First-principles data

Within r²SCAN, NiAuIn in Imma (+2% [010] uniaxial strain) is found to have a calculated band gap of 0.00 eV.

Within r2SCAN+SOC, Y2Fe2CSi2 in C2/m (at 6 GPa) is found to have a calculated band gap of 0.00 eV. Measurements on Y2Fe2CSi2 (C2/m) at ambient pressure find a band gap of 0 eV (a metal, no gap).

Within GW (G0W0@HSE06), Ba2InO3Br in P4/nmm (ε_biax = +2% in the (001) plane, all other strains zero) is found to have a calculated band gap of 3.48 eV.

Within HSE06+D3, O in Cmcm is found to have a calculated band gap of 2.27 eV.

Ta2Mo2CN in Imm2 was studied in r²SCAN, where its calculated band gap equals 0.00 eV.

GeO2 in C2/c was studied in mBEEF, where its calculated band gap equals 3.87 eV. Experiment gives GeO2 (amorphous) an optical gap of 5.6 eV (absorption edge, fused glass).

Within DD-PBE0, Na2LaO6I in R-3 is found to have a calculated band gap of 5.77 eV.

Within r²SCAN, Cs2KOI in P4/mmm is found to have a calculated band gap of 0.84 eV.

Within r²SCAN, SnGe2Pb2 in Imm2 is found to have a calculated band gap of 0.00 eV.

orthorhombic LaYO3 was studied in r2SCAN+rVV10, where its calculated band gap equals 4.97 eV.

monoclinic NiP2 in C2/c (ε_biax = +1.5% in the (010) plane) was studied in GAM, where its calculated band gap equals 0.62 eV. In experiments on unstrained NiP2 (C2/c), the optical gap is 0.73 eV (298 K).

Within r2SCAN+rVV10, HfPtCuIn in F-43m is found to have a calculated band gap of 0.00 eV.

CuInAl4O8 in F-43m was studied in HSE, where its calculated band gap equals 1.63 eV.

AgHg2InTe4 in I-42m was studied in r²SCAN (remark: doubtful: the gap is so narrow that the bands may be crossed or inverted), where its calculated band gap equals 0.03 eV.

Within HSE, NbTi2InB in P4/mmm (on the lattice of HfTi2InB) is found to have a calculated band gap of 0.00 eV.

Within HSE, TiAu5 in P-62m (on the lattice of ScAu5) is found to have a calculated band gap of 0.00 eV.

WPt3Cu2 in P4/mmm was studied in MS-PBEl, where its calculated band gap equals 0.00 eV.

Within HISS, Ca2La4PdPt5 in I4/mmm is found to have a calculated band gap of 0.00 eV.

Within r²SCAN, CdHgZn2S4 in Cm (+0.75% [010] uniaxial strain) is found to have a calculated band gap of 1.39 eV.

Zn4SSe3 in P3m1 (ε_biax = -1.5% in the (0001) plane, all other strains zero) was studied in RS-DDH, where its calculated band gap equals 2.73 eV.

MgLiVO4 in Cmcm (10 GPa) was studied in M08-HX, where its calculated band gap equals 8.63 eV. Measurements on MgLiVO4 (Cmcm) at ambient pressure find a band gap of 3.43 eV (powder, UV-Vis diffuse reflectance).

Within rSCAN, VRh2Sn in I4/mmm is found to have a calculated band gap of 0.00 eV.

Within GGA-PBEsol, Ga3AlP2Sb2 in R3m (+1.2% [11-20] uniaxial strain) is found to have a calculated band gap of 0.00 eV.

Ga2PSb in R3m (+2.4% [0001] uniaxial strain) was studied in BEEF-vdW, where its calculated band gap equals 0.00 eV.